First-principles data

At the r2SCAN meta-GGA level, Be13Pt3LuLi in #156 shows a bulk modulus K of 146 GPa. When Cu3NbS4 (P-43m) is measured, the thermal conductivity is 2.71 W/(m K) (polycrystal, 323 K, laser flash). According to Boltzmann equation in PET-MAD, on a structure that the potential relaxed and DFT didn't, copper niobium sulfide (Cu3NbS4) in #215 (temperature: 300) has a MLIP-BTE fraction of phonon thermal conductivity arising from intermode tunneling at 300 K of 3.43 %, a relative contribution of four-phonon processes to the scattering of heat-carrying modes at 300 K, from the Boltzmann transport equation with a machine-learned potential of 9.2 %, a mean free path above which phonons carry half of the heat at 300 K (Boltzmann transport, machine-learned potential) of 53.8 nm, a κph(300 K) along a from Boltzmann transport with a machine-learned force field of 3.67 W/(m·K), a bb component of the lattice thermal conductivity tensor at 300 K (BTE with MLIP force constants) of 3.67 W/(m·K) and a lattice thermal conductivity along [001] at 300 K obtained by solving the BTE with MLIP force constants of 3.67 W/(m·K). At the DFT (PBEsol) level, LaCuSi3 in I4mm shows a volumetric mass density of 5.52 g/cm^3, a ΔE vs. competing phases of 50 meV atom⁻¹ and a density of states at the Fermi level of 0.43 per eV per atom. At the r2SCAN meta-GGA level, Hf2ZrB2C2 in R-3m shows a bulk modulus K of 240 GPa.